DFT results

## orthorhombic RbNbS3 (Cmc21)
DD-r2SCANH with spin-orbit coupling results
energy by which the lowest direct gap exceeds the band gap with the DD-r2SCANH functional: 0.00 eV

## orthorhombic Na3Sc(BO3)2 (Pnnm)
r2SCAN results
ion-clamped dielectric constant: 2.78
lowest zone-centre optical mode frequency: -132 cm^-1
maximum zone-center phonon frequency with LO-TO splitting: 1418 cm^-1

## orthorhombic BeInGaF4 (Pnma)
HSE06 results
calculated lowest direct bandgap: 3.02 eV

## rhombohedral LuBO3 (R3)
r2SCAN results
atomic volume: 12.3 Å^3/atom
experiment: LuBO3 (R-3c): volume = 11.31 Å³/atom (diffraction)